Simulation summary

When tetragonal TiNi2Ga in P4/mmm (-1.6% equibiaxial strain in (001)) is calculated with DFT (PBEsol), the density of states within about 0.2 eV of the Fermi energy is 0.809 states/eV per atom, the Fermi-surface average of vF is 2.994 10⁵ m/s, the ΔE vs. the undeformed cell is 4.598 meV/atom and the average in-plane stress (σxx + σyy)/2 (tensile > 0) is -3.190 GPa.
When Zr5Zn in P4/mmm is calculated with MACE-MPA-0 (machine-learned potential), the cell volume per atom is 21.8 Å³/atom.
We ran DFT (r2SCAN) on CuNbO3 in C2/m (+1.5% uniaxial strain along [001]) and found that its longest Cu–neighbour distance in the first coordination sphere is 1.872 angstrom and its average transverse strain is -0.166 %.
We ran DFT (r2SCAN) on an atomically thin sheet of Sn2SeTe and found that its calculated smallest direct gap is 1.167 eV.
When Fe2Ni9Ge in P4/mmm is calculated with BEEF-vdW, the net spin moment is 0.86 μB per atom.
We ran MACE-MPA-0 (machine-learned potential) on tetragonal MgPt6Ga in P4/mmm and found that its compression modulus is 189 GPa.
We ran MACE-MPA-0 (machine-learned potential) on BaCu2SnGe in I4mm (+2.4% biaxial strain in the (001) plane, other dimensions held) and found that its ΔE vs. the undeformed cell is 10.12 meV/atom and its average in-plane stress (σxx + σyy)/2 (tensile > 0) is 2.835 GPa.
When rhombohedral AlFeO3 in R-3c is calculated with rSCAN, the net spin moment is 1.00 μB per atom. In the lab, AlFeO3 (orthorhombic, Pna21) shows a saturation moment per atom of 0.08 μB (powder, approximate, spontaneous magnetization per Fe).
When Li3N in P6/mmm (+1% biaxial strain in the (0001) plane) is calculated with AM05, the wavenumber of the lowest-lying optical phonon at the Brillouin zone centre (negative if imaginary) is -61.70 cm⁻¹.
We ran DFT (r2SCAN) on MnGe in P213 (+2% biaxial strain in the (111) plane) and found that its net spin moment is 1.33 μB per atom. Experiment gives unstrained MnGe (cubic B20 (FeSi type), P213) a saturation moment per atom of 1 μB (ceramic, high-field magnetisation).
We ran evGW0@PBEsol on monoclinic In2Hf2O7 in C2/m and found that its calculated energy band gap is 4.44 eV.
When KAlSe2O8 in P-3m1 (at 8 GPa) is calculated with HSE06+BSE, the EB of the lowest-lying direct exciton is 1.722 eV, the reflectance at 589 nm is 7.030 % and the n at 589 nm is 1.722.